First-principles data

[PBE] La2TmMg (Fm-3m): bulk modulus = 35 GPa
[PBE] KCu3S2 (P-3m1), no spin: density = 3.30 g/cm³, cohesive energy = 3.45 eV/atom [observed: KCu3S2 (CsAg3S2 type, C2/m): density = 4.46 g/cm³ (X-ray density, X-ray diffraction)]
[PBE] Li₅Sn (P6/mmm, no. 191): magnetic moment = 0.0 μB/atom
[r2SCANh] silver aluminum disulfide (P3m1, no. 156): computed least direct gap = 3.02 eV, density = 4.51 g/cm³, energy above competing phases = 77 meV/atom [observed: AgAlS2 (I-42d): band gap = 3.13 eV (single crystal, room-temperature gap); AgAlS2 (chalcopyrite, I-42d): density = 3.94 g/cm³]
[HSEsol] GaInMgTe₄ (I4̄, no. 82): computed least direct gap = 2.25 eV, density = 5.10 g/cm³, energy above competing phases = 5 meV/atom
[PBE] AlAu₄ (I4/m, no. 87): formation energy = -0.2 eV/atom
[r2SCAN] Cu₂Ge₂Tm (I4/mmm, no. 139): volume = 16 Å³/atom [observed: volume = 16.46 Å³/atom (diffraction)]
[PBE] NaCl-type zinc telluride: volume = 24 Å³/atom [observed: ZnTe (F-43m): volume = 28.22 Å³/atom (diffraction)]